First-principles data

Calculations on Mn6Hg2CN [P4/mmm] with MACE-MPA-0 (machine-learned potential) yield a Hill-averaged shear modulus G_H of 73.84 GPa, a Hill Young's modulus E_H of 183.7 GPa, a second-order elastic constant C11 of 198.2 GPa, a second-order elastic constant C12 of 75.62 GPa, a second-order elastic constant C13 of 81.64 GPa and a second-order elastic constant C33 of 201.3 GPa.
Calculations on Ge4S2TeSe [Pm] (1 + 1 superlattice) with PET-MAD-S 1.6 (machine-learned potential) (remark: doubtful: it relaxed to a cell whose proportions differ from the given one's by over 8%) yield a Hill-averaged shear modulus G_H of 17.87 GPa, a Hill Young's modulus E_H of 43.59 GPa, a Poisson's ratio ν_H in the Hill approximation of 0.220, an aggregate compressional wave velocity V_P of 3.195 km/s, a transverse sound velocity v_t of the polycrystalline aggregate of 1.915 km/s and a Debye temperature from elastic wave velocities of 219.0 K.
With MACE-MPA-0 (machine-learned potential), we obtain for orthorhombic PbSnSi2CGe3 [Pmm2] (periodic 1/1 multilayer) a Hill-averaged shear modulus G_H of 10.12 GPa, a Hill Young's modulus E_H of 28.29 GPa, an ω_max(Γ) of the simulation cell of 579.7 cm⁻¹, a Poisson's ratio ν_H in the Hill approximation of 0.398, an aggregate compressional wave velocity V_P of 3.228 km/s and a transverse sound velocity v_t of the polycrystalline aggregate of 1.329 km/s.
Calculations on Al3Ga3As2Sb4 [Pm] (1 + 1 superlattice) with PET-OMat-S (machine-learned potential) yield a Hill-averaged shear modulus G_H of 30.46 GPa and a Hill Young's modulus E_H of 76.01 GPa.
With PET-MAD-S 1.6 (machine-learned potential), we obtain for orthorhombic Mo4WTa [Cmme] (periodic 2/2 multilayer) a Hill-averaged shear modulus G_H of 97.14 GPa, a Hill Young's modulus E_H of 247.9 GPa, a Poisson's ratio ν_H in the Hill approximation of 0.276, an aggregate compressional wave velocity V_P of 4.945 km/s, a transverse sound velocity v_t of the polycrystalline aggregate of 2.750 km/s and a Debye temperature from elastic wave velocities of 360.9 K.
Calculations on Janus SnSSe with PBE+D3(BJ) yield a Hill-averaged shear modulus G_H of 21.19 GPa, a Hill Young's modulus E_H of 52.82 GPa, a second-order elastic constant C11 of 113.1 GPa, a second-order elastic constant C12 of 30.58 GPa, a second-order elastic constant C13 of 15.40 GPa and a second-order elastic constant C33 of 30.49 GPa.
With DFT (PBEsol), we obtain for orthorhombic AuNaO [Cmme] a Hill-averaged shear modulus G_H of 6.45 GPa, a Hill Young's modulus E_H of 18.50 GPa, an ω_max(Γ) of the simulation cell of 637.4 cm⁻¹, a Poisson's ratio ν_H in the Hill approximation of 0.435, an aggregate compressional wave velocity V_P of 2.818 km/s and a transverse sound velocity v_t of the polycrystalline aggregate of 0.955 km/s.
With PET-OMat-S (machine-learned potential), we obtain for Co6AgIr [P-3m1] (2 + 2 superlattice) a Hill-averaged shear modulus G_H of 64.06 GPa, a Hill Young's modulus E_H of 170.5 GPa, a Poisson's ratio ν_H in the Hill approximation of 0.331, an aggregate compressional wave velocity V_P of 4.788 km/s, a transverse sound velocity v_t of the polycrystalline aggregate of 2.406 km/s and a Debye temperature from elastic wave velocities of 348.4 K.
Calculations on orthorhombic Ti2Ta2Si3Ge [Pmmm] (periodic 1/1 multilayer) with PET-MAD-S 1.6 (machine-learned potential) yield a Hill-averaged shear modulus G_H of 65.78 GPa, a Hill Young's modulus E_H of 171.2 GPa and an ω_max(Γ) of the simulation cell of 398.5 cm⁻¹.
With MACE-MPA-0 (machine-learned potential), we obtain for tetragonal HgZnMn6CN [P4mm] (periodic 1/1 multilayer) a Hill-averaged shear modulus G_H of 76.03 GPa, a Hill Young's modulus E_H of 191.8 GPa, an ω_max(Γ) of the simulation cell of 594.1 cm⁻¹, a Poisson's ratio ν_H in the Hill approximation of 0.261, an aggregate compressional wave velocity V_P of 5.256 km/s and a transverse sound velocity v_t of the polycrystalline aggregate of 2.988 km/s.
With DFT (PBEsol), we obtain for trigonal SnK2GeSb2 [P3m1] (periodic 2/2 multilayer) a Hill-averaged shear modulus G_H of 15.05 GPa, a Hill Young's modulus E_H of 37.68 GPa, a Poisson's ratio ν_H in the Hill approximation of 0.252, an aggregate compressional wave velocity V_P of 3.278 km/s, a transverse sound velocity v_t of the polycrystalline aggregate of 1.888 km/s and a Debye temperature from elastic wave velocities of 193.4 K.
Calculations on monoclinic PdHf2ZrSi4 [Pm] with PET-OMat-S (machine-learned potential) yield a Hill-averaged shear modulus G_H of 50.00 GPa, a Hill Young's modulus E_H of 132.2 GPa and an ω_max(Γ) of the simulation cell of 400.0 cm⁻¹.
With MEAM (force field), we obtain for tetragonal NiCo2Fe [P4/mmm] a Hill-averaged shear modulus G_H of 89.59 GPa, a Hill Young's modulus E_H of 235.9 GPa, a second-order elastic constant C11 of 298.6 GPa, a second-order elastic constant C12 of 146.6 GPa, a second-order elastic constant C13 of 187.1 GPa and a second-order elastic constant C33 of 293.0 GPa.
With PET-OMAD-S (machine-learned potential), we obtain for monoclinic NbTaPSbS2 [Cm] (periodic 1/1 multilayer) a Hill-averaged shear modulus G_H of 52.26 GPa, a Hill Young's modulus E_H of 131.4 GPa, an ω_max(Γ) of the simulation cell of 405.0 cm⁻¹, a Poisson's ratio ν_H in the Hill approximation of 0.257, an aggregate compressional wave velocity V_P of 4.683 km/s and a transverse sound velocity v_t of the polycrystalline aggregate of 2.678 km/s.
With PET-OMAD-S (machine-learned potential), we obtain for In3PSb2 [P3m1] a Hill-averaged shear modulus G_H of 20.67 GPa, a Hill Young's modulus E_H of 54.00 GPa, a second-order elastic constant C11 of 77.51 GPa, a second-order elastic constant C12 of 31.75 GPa, a second-order elastic constant C13 of 28.13 GPa and a second-order elastic constant C33 of 87.07 GPa.
With DFT (PBEsol), we obtain for monoclinic CuLiClBr [Pm] (periodic 1/1 multilayer) a Hill-averaged shear modulus G_H of 8.53 GPa, a Hill Young's modulus E_H of 23.73 GPa, an ω_max(Γ) of the simulation cell of 379.1 cm⁻¹, a Poisson's ratio ν_H in the Hill approximation of 0.391, an aggregate compressional wave velocity V_P of 3.604 km/s and a transverse sound velocity v_t of the polycrystalline aggregate of 1.525 km/s.
With DFT (PBEsol), we obtain for triclinic Ge2SnSiO8 [P1] (periodic 1/1 multilayer) a Hill-averaged shear modulus G_H of 19.41 GPa, a Hill Young's modulus E_H of 39.94 GPa, an ω_max(Γ) of the simulation cell of 1023 cm⁻¹, a Poisson's ratio ν_H in the Hill approximation of 0.029, an aggregate compressional wave velocity V_P of 3.254 km/s and a transverse sound velocity v_t of the polycrystalline aggregate of 2.267 km/s.
With r2SCAN meta-GGA, we obtain for fluorite-type SrCl2 [Fm-3m] a Hill-averaged shear modulus G_H of 14.99 GPa, a Hill Young's modulus E_H of 39.66 GPa, a second-order elastic constant C11 of 73.29 GPa, a second-order elastic constant C12 of 19.44 GPa, a second-order elastic constant C44 of 9.91 GPa and a Poisson's ratio ν_H in the Hill approximation of 0.323. Experimentally, SrCl2 (Fm-3m) has a shear modulus of 16.1 GPa (fluorite), a C11 of 70.2 GPa, a C12 of 16 GPa (fluorite, single crystal, 300 K, ultrasonic), a C44 of 9.72 GPa (195 K, ultrasonic pulse echo) and a Poisson's ratio of 0.313 (fluorite, single crystal, 300 K, isotropic Hill average from single-crystal elastic constants, ultrasonic pulse).
Calculations on trigonal VNbTa2C2 [P3m1] (periodic 1/1 multilayer) with SevenNet-0 (machine-learned potential) yield a Hill-averaged shear modulus G_H of 66.60 GPa, a Hill Young's modulus E_H of 179.6 GPa, a second-order elastic constant C11 of 305.2 GPa, a second-order elastic constant C12 of 132.1 GPa, a second-order elastic constant C13 of 148.6 GPa and a second-order elastic constant C33 of 310.6 GPa.
With PET-OMAD-S (machine-learned potential), we obtain for monoclinic SnZrS3Te [P2_1] (periodic 4/4 multilayer) a Hill-averaged shear modulus G_H of 5.77 GPa, a Hill Young's modulus E_H of 14.53 GPa, a Poisson's ratio ν_H in the Hill approximation of 0.259, an aggregate compressional wave velocity V_P of 2.121 km/s, a transverse sound velocity v_t of the polycrystalline aggregate of 1.209 km/s and a Debye temperature from elastic wave velocities of 128.2 K.
With PET-OMat-S (machine-learned potential), we obtain for tetragonal Sn2Co4VTi [P4/mmm] (periodic 1/1 multilayer) a Hill-averaged shear modulus G_H of 88.00 GPa, a Hill Young's modulus E_H of 224.4 GPa, a Poisson's ratio ν_H in the Hill approximation of 0.275, an aggregate compressional wave velocity V_P of 5.752 km/s, a transverse sound velocity v_t of the polycrystalline aggregate of 3.204 km/s and a Debye temperature from elastic wave velocities of 442.3 K.
Calculations on PbGeC2 [P63mc] with PET-OMat-S (machine-learned potential) yield a Hill-averaged shear modulus G_H of 82.59 GPa, a Hill Young's modulus E_H of 202.3 GPa, a second-order elastic constant C11 of 235.9 GPa, a second-order elastic constant C12 of 72.38 GPa, a second-order elastic constant C13 of 48.32 GPa and a second-order elastic constant C33 of 293.4 GPa.
Calculations on trigonal Cd4TeSSe2 [P3m1] (periodic 1/1 multilayer) with PBE+D3(BJ) yield a Hill-averaged shear modulus G_H of 10.68 GPa, a Hill Young's modulus E_H of 29.79 GPa, a second-order elastic constant C11 of 63.66 GPa, a second-order elastic constant C12 of 42.37 GPa, a second-order elastic constant C13 of 34.89 GPa and a second-order elastic constant C33 of 74.43 GPa.
With SevenNet-0+D3(BJ) (machine-learned potential), we obtain for monoclinic Cd2MgCaCl8 [P2/m] (periodic 1/1 multilayer) a Hill-averaged shear modulus G_H of 10.32 GPa and a Hill Young's modulus E_H of 26.60 GPa.